| formula | symmetry | case | functional | result | expt. |
|---|---|---|---|---|---|
| GaInN2 | I-42d | - | PBEsol | density 6.647 g/cm³; mean distance to the nearest neighbour 2.006 Å; lattice constant a 4.763 Å; lattice constant c 9.362 Å; mean distance from the Ga site to its 4 nearest neighbours 1.956 Å | - |
| ordered Mg<sub>0.5</sub>Zn<sub>0.5</sub>Te | P3m1 | - | PBEsol | density 4.673 g/cm³; mean distance to the nearest neighbour 2.672 Å; lattice constant a 4.402 Å; lattice constant c 7.304 Å; mean distance from the Te site to its 4 nearest neighbours 2.711 Å | - |
| VMoC | P3m1 | - | PBEsol | density 7.700 g/cm³; mean distance to the nearest neighbour 2.038 Å; lattice constant a 2.954 Å; lattice constant c 4.534 Å; mean distance from the V site to its 3 nearest neighbours 2.009 Å | - |
| cesium hexachlorogermanate | Fm-3m | - | r2SCAN | density 3.328 g/cm³; mean distance to the nearest neighbour 2.614 Å; lattice constant a 10.32 Å; mean distance from the Ge site to its 6 nearest neighbours 2.316 Å | density 3.45 g/cm³ ((NH4)2PtCl6 type, single crystal), a = 10.21 Å |
| BaCu2As2 | I4/mmm | - | r2SCAN | density 6.619 g/cm³; mean distance to the nearest neighbour 2.645 Å; lattice constant a 4.208 Å; lattice constant c 11.74 Å; mean distance from the As site to its 4 nearest neighbours 2.453 Å | a = 4.445, c = 10.073 Å (ThCr2Si2 type, single crystal, 300 K, single-crystal X-ray diffraction) |
| Ag | Fm-3m | -2% biaxial strain in the (001) plane | PBEsol | density 10.87 g/cm³; mean distance to the nearest neighbour 2.809 Å; shortest distance from Ag to its first shell of neighbours 2.809 Å; longest distance from Ag to its first shell of neighbours 2.883 Å; strain normal to the (001) plane 3.107 % | unstrained Ag (cubic, Fm-3m): density 10.49 g/cm³ |
| Ga<sub>2</sub>AlNAs<sub>2</sub> | I-4m2 | - | r2SCAN | density 4.957 g/cm³; mean distance to the nearest neighbour 2.249 Å; lattice constant a 3.747 Å; lattice constant c 15.76 Å; mean distance from the Ga site to its 2 nearest neighbours 2.104 Å | - |
| hcp Y | P63/mmc | - | PBEsol | density 4.722 g/cm³; mean distance to the nearest neighbour 3.482 Å; lattice constant a 3.593 Å; lattice constant c 5.593 Å; mean distance from the Y site to its 12 nearest neighbours 3.537 Å | density 4.457 g/cm³ (hcp, 298 K), a = 3.645, c = 5.731 Å (α, hcp, 298 K) |